Computed values

Be8Mn4Pd intermetallic in I4/mmm
functional: PBE
largest spin moment on one atom: 0.000 μB

chalcopyrite BeSiN2, under an applied pressure of 2.5 GPa
functional: PET-OMat-S (machine-learned potential)
volume: 8.4 Å³ per atom
lab value: BeSiN2 (Pna21) at ambient pressure: volume = 8.36 Å³/atom (diffraction)

Cu4GaTaO8 (copper gallium tantalum oxide) in I-4m2
functional: PBEsol
remark: doubtful
lattice constant c: 10.15 Å

GeSnSe4, sheet, +3.2% biaxial strain in its plane
functional: PBE
electron affinity: 5.71 eV

Hf2Ti2S4TeSe3, sheet, +0.75% uniaxial strain along a shortest lattice vector
functional: r2SCAN
remark: doubtful
ionization potential: 5.67 eV

Zn2SeTe in P3m1, -1.5% biaxial strain in the (11-20) plane
functional: HSE06
calculated smallest direct gap: 1.246 eV
lab value: unstrained ZnSe0.5Te0.5 (alloy, F-43m): band gap = 2.3 eV

Zn3CdSeTe3 in Pmm2
functional: PBEsol
energy of formation: -0.44 eV per atom

ZrFeAuIn intermetallic in P4mm
functional: PBE
net moment: 0.33 μB per atom

AlIn3Sb2As2 in C2, +1.6% biaxial strain in (100), no Poisson relaxation
functional: PBEsol
energy relative to the unstrained cell: 4.343 meV/atom
mean in-plane stress, positive in tension: 1.682 GPa

B2CO in P3m1
functional: rev-vdW-DF2
lowest optical phonon at the zone centre (negative if imaginary): 276.4 cm⁻¹

Tm4MgHgS8 (thulium magnesium mercury sulfide) in F-43m, with the lattice vectors of Tm4CdHgS8
functional: LDA
remark: doubtful
density of states within about 0.4 eV of the Fermi level: 2.091 states/eV per atom
spin polarisation near the Fermi level: -90.68 %

Li2CaGeO4 in I-42m
functional: SevenNet-l3i5 (machine-learned potential)
volume: 11.4 Å³ per atom
lab value: volume = 10.89 Å³/atom (diffraction)

GeSe, free-standing 2D crystal, -1% in-plane uniaxial strain perpendicular to the shortest lattice vector
functional: PBE
electron affinity: 3.35 eV

H2TiTeO6 in R-3
functional: PBE
volume: 8.7 Å³ per atom

YCo3B2 (yttrium cobalt boride) in P6/mmm
functional: PBE
volume: 10.9 Å³ per atom
lab value: volume = 11.11 Å³/atom (diffraction)

SrSc2HfO6 (strontium scandium hafnium oxide) in R32
functional: PBEsol
calculated band gap: 2.85 eV